DFT results

Q: What does PBEsol give for triclinic Mg₃Zr₂TaZn₃Sn₃ [P-1]?
A: The volume is 18.6 Å³/atom.

Task: estimate the HSE06+D3(BJ) result for monoclinic Hf₂TiSe₄Te₂ [C2/m].
Answer: density of states within about 0.2 eV of the Fermi level 0.124 states/eV per atom

Task: estimate the PBEsol result for La_Hf in hexagonal hafnium chromium silicide (Hf₂Cr₃Si) [P6₃/mmc] (1 in every 12 substituted).
Answer: substitution energy 2.44 eV

Task: estimate the HSE03 result for hexagonal calcium rhodium arsenide (CaRh₆As₄) [P-6m2].
Answer: density of states within about 0.4 eV of the Fermi level 0.374 states/eV per atom

Q: What does TASK give for the (010) surface of monoclinic gallium aluminum phosphide (Ga₂AlP₃) [Cc] (film thickness 5.8 Å)?
A: The ionization energy is 5.73 eV.

Task: estimate the LDA result for the (110) surface of ZrTi2Fe3 [P4/mmm] (8.4 Å film) (remark: doubtful: it includes the strain energy of another functional's geometry).
Answer: surface energy 2.63 J/m2

Q: What does HSE12 give for the (010) surface of In5As2Sb3 [Cm] (9.0 Å film)?
A: The ionization energy is 5.18 eV.

Task: estimate the TM result for rhombohedral francium potassium iodide (FrKI₂) [R-3m] (remark: doubtful: it includes the strain energy of another functional's geometry).
Answer: formation energy -1.67 eV/atom

Task: estimate the r2SCAN result for 4H-Ag [P63/mmc].
Answer: lattice constant a 2.905 Å and lattice constant c 9.478 Å
In the lab, Ag (P63/mmc) shows a = 2.886, c = 10 Å (diffraction).

Q: What does PET-OMat-S (machine-learned potential) give for the (10-10) surface of hexagonal Ca-Pt-Al compound CaPtAl [P-62m] (film thickness 11.8 Å)?
A: The surface energy is 0.89 J/m2.

Task: estimate the PBEsol result for the (100) surface of monoclinic La₄GeSb [P2₁/m] (film thickness 12.2 Å).
Answer: surface energy 1.06 J/m2

Task: estimate the HSE12+SOC result for tetragonal Zr₂Nb₂CN [P4mm].
Answer: elastic constant C33 326.2 GPa, elastic constant C44 82.43 GPa and Poisson's ratio (Hill average) 0.286

Q: What does PET-OMat-S (machine-learned potential) give for Sn_P (site 6 of 7) in rhombohedral ordered In₀.₆₂₅Al₀.₃₇₅P₀.₈₇₅As₀.₁₂₅ [R3m] (1 in every 28 substituted)?
A: The substitution energy is 1.67 eV.

Q: What does SevenNet-l3i5+D3(BJ) (machine-learned potential) give for monoclinic cesium rubidium palladium selenide (CsRbPdSe₂) [C2/m]?
A: The transverse speed of sound in a polycrystal is 1.461 km/s and the elastic Debye temperature is 155.8 K.

Q: What does LDA give for V_Al[0] (8-fold site) in tetragonal Ru-Co-Al compound Ru₂CoAl₃ [P4/mmm] (24-atom host supercell, chemical potentials taken from the elemental phases)?
A: The formation energy is 4.63 eV.

Task: estimate the MS0 result for cubic Ti-Ta-Mn compound TiTaMn₄ [F-43m] (remark: doubtful).
Answer: density of states within about 0.4 eV of the Fermi level 0.879 states/eV per atom, spin polarisation near the Fermi level 34.85 % and largest spin moment on one atom 1.639 μB

Task: estimate the r2SCAN+SOC result for filled β-Mn-type Mo₃Pt₂N (remark: doubtful: it includes the strain energy of another functional's geometry).
Answer: formation energy -0.40 eV/atom

Q: What does HSE06 give for monoclinic Ca₂TiSiSe₂O₁₂ [C2]?
A: The formation energy is -2.07 eV/atom.

Q: What does r2SCAN+SOC give for Au_In[0] (site 4 of 4) in orthorhombic Au-Ag-In-Sn compound Au₇AgIn₆Sn₂ [Pmm2] (32-atom host supercell, chemical potentials taken from the elemental phases) (remark: doubtful: it includes the strain energy of another functional's geometry)?
A: The formation energy is 0.72 eV.

Q: What does PBEsol give for Au_Cu (next to 10 Co and 2 Cu) in monoclinic Co-Cu compound Co₃Cu₂ [Cm] (1 in every 12 substituted)?
A: The density of states within about 0.4 eV of the Fermi level is 1.022 states/eV per atom, the spin polarisation near the Fermi level is -62.94 %, the net spin moment of the cell is 28.41 μB and the largest spin moment on one atom is 1.641 μB.

Q: What does r2SCAN give for the (010) surface of orthorhombic rubidium palladium sulfide (Rb₂Pd₃S₄) [Fddd] (film thickness 5.4 Å)?
A: The ionization energy is 3.65 eV.

Task: estimate the PBEsol result for the (100) surface of tetragonal ordered In₀.₈Al₀.₂P₀.₂As₀.₈ [I-4m2] (film thickness 6.3 Å).
Answer: electron affinity 4.72 eV

Q: What does MS1 give for a (11-20)-oriented film of strontium platinum arsenide (SrPtAs) (ca. 11 Å thick, in the ordered crystal's own setting)?
A: The density of states within about 0.2 eV of the Fermi level is 0.430 states/eV per atom.

Task: estimate the vdW-DF-C09 result for the (001) surface of LaIrIn4 [Pmma] (14.9 Å film).
Answer: calculated band gap 0.00 eV